Computed values

| formula | symmetry | case | functional | average volume per atom [Å^3/atom] | measured |
|---|---|---|---|---|---|
| magnesium thioaluminate | Pmn2<sub>1</sub> | - | r2SCAN+rVV10 | 21.7 | MgAl2S4 (Pnma): volume 19.10 Å³/atom (diffraction) |
| Br<sub>3</sub>ClCuNi | Pc | - | r2SCAN+U+rVV10 | 23.0 | - |
| thiospinel MnS<sub>4</sub>Sc<sub>2</sub> | - | - | r2SCAN | 21.3 | volume 21.30 Å³/atom (diffraction) |
| orthorhombic silicon diarsenide | Pbam | - | r2SCAN+rVV10 | 23.3 | SiAs2 (Pa-3): volume 18.21 Å³/atom (diffraction) |
| GeRb<sub>2</sub>Sb<sub>4</sub>Zn<sub>3</sub> | C222 | - | r2SCAN+rVV10 | 29.2 | - |
| BaRh<sub>2</sub>Sn<sub>2</sub> | I4/mmm | no spin | r2SCAN | 24.3 | - |
| Cr2V3Se6 | C2/m | - | r2SCAN | 19.3 | - |
| Cr<sub>4</sub>F<sub>12</sub>Na<sub>3</sub> | R-3 | - | r2SCAN+U | 13.1 | - |
| TiNi2Al4Si3 | I4/mmm | - | PBE | 14.5 | - |
| AlCs<sub>2</sub>F<sub>6</sub>Li | Fm-3m | - | HSE06 | 15.6 | - |
| cesium silver bismuth iodide | Fm-3m | - | PBE | 46.0 | - |
| F<sub>9</sub>KZr<sub>2</sub> | P-3m1 | - | PBE | 22.1 | - |
| C<sub>4</sub>K<sub>2</sub>Mg | I-42d | - | r2SCAN | 20.8 | - |
| CsFeO<sub>2</sub> | I-42d | - | r2SCAN+U | 18.5 | - |
| wurtz-stannite CdLi<sub>2</sub>S<sub>4</sub>Sn | - | - | r2SCAN+rVV10 | 22.4 | volume 22.48 Å³/atom (296 K, diffraction) |
| silver trifluoride | R-3c | - | PBE | 16.9 | - |
| Li3DyS3 | Pm | - | r2SCAN | 19.4 | - |
| Pd4SnSb12 | Im-3 | - | r2SCAN | 25.5 | - |
| ClN<sub>2</sub>O<sub>4</sub>Yb | Pc | - | r2SCAN | 17.9 | - |
| sodium fluoride | Pm-3m | - | r2SCAN+rVV10 | 10.7 | NaF (Fm-3m): volume 12.44 Å³/atom (303 K, diffraction) |
| AsCd | I4/mmm | - | r2SCAN+rVV10 | 28.8 | - |
| half-Heusler ScNiSb | F-43m | - | r2SCAN+rVV10 | 18.5 | - |
| BiK<sub>2</sub>LaSe<sub>4</sub> | P2/m | - | r2SCAN+rVV10 | 30.9 | - |
| Na2CdO2 | P-1 | - | r2SCAN | 14.1 | - |